Computed values

## trigonal ZnCuO₂ (P3m1)
SevenNet-l3i5 (machine-learned potential) results
atomic volume: 12.1 Å3/atom

## tetragonal PtCo₆Mn (P4/mmm)
PBE results
remark: doubtful
net magnetic moment μ: 0.70 μB/atom

## rhombohedral ordered In₀.₅Ga₀.₅Se₀.₅Te₀.₅ (R3m), (0001) biaxial strain, ε_∥ = +3%, ε_⊥ = 0
PET-OMAD-S+D3(BJ) (machine-learned potential) results
strain energy E_s: 14.49 meV per atom
mean in-plane stress (negative in compression): 2.586 GPa

## CaCNAs (R3m)
PBEsol results
hole effective mass (harmonic mean over directions): 0.361 mₑ

## OsO3 (Pm-3m)
PET-OMAD-S (machine-learned potential) results
wavenumber of the lowest-lying optical phonon at the Brillouin zone centre (negative if imaginary): 323.7 cm⁻¹

## trigonal Zr₂SiN₃ (P-3m1)
PBEsol results
volumetric mass density: 6.707 g cm⁻³
mean nearest-neighbour (NN) spacing: 2.091 Å
a: 2.992 Å
c: 8.064 Å
mean bond length between the Si site and its 6 nearest neighbours: 1.994 Å

## Sc8AlInN10 (P4/m), +1.5% shear strain between [110] and [001]
PBEsol results
remark: doubtful
electron effective mass m*: 0.36 mₑ

## B2 CoFe (Pm-3m)
WC results
atomic volume: 11.2 Å3/atom
observed: volume 11.66 Å³/atom (diffraction)

## cubic ordered Ta₀.₅Nb₀.₅Co₂ (F-43m)
SCAN results
mean density of states in a window of roughly ±0.2 eV centred on E_F: 0.749 states/eV per atom
degree of spin polarisation around E_F: 28.71 %
maximum local spin moment: 1.360 μB

## normal spinel Ga₂MnO₄
HSEsol results
calculated lowest direct band-gap energy E_dir: 3.047 eV
maximum local spin moment: 4.504 μB
observed: ordered moment 3.6 μB (cubic, for Mn, 4.2 K)

## trigonal ordered ScTa₀.₅Nb₀.₅N₂ (P3m1), (11-20) in-plane biaxial strain of +1.2%
PET-OMat-S (machine-learned potential) results
strain energy E_s: 4.918 meV per atom
mean in-plane stress (negative in compression): 5.980 GPa

## La2BiAlO6 (P4/mmm)
PET-OMat-S (machine-learned potential) results
remark: without LO-TO splitting
highest optical phonon frequency at Γ: 774 cm⁻¹

## monoclinic Nb₄Co₂Na₂O₁₃ (C2/m)
r²SCAN results
calculated band gap on the k-point mesh, which may exceed the true gap (0 if below 0.1 eV): 1.18 eV

## hexagonal TaVC₂ (P-6), at p = 5 GPa
PBEsol results
remark: doubtful: the average over energy may be far from the value at the Fermi level itself, and can even change the other way
mean density of states in a window of roughly ±0.4 eV centred on E_F: 0.473 states/eV per atom

## monoclinic ordered Ge₂.₅Si₁.₅C (Cm)
PBE results
ΔE_f: 0.34 eV per atom

## hexagonal Ga₂Sr (P6/mmm)
PBEsol results
Debye temperature Θ_D from the average sound velocity: 293.7 K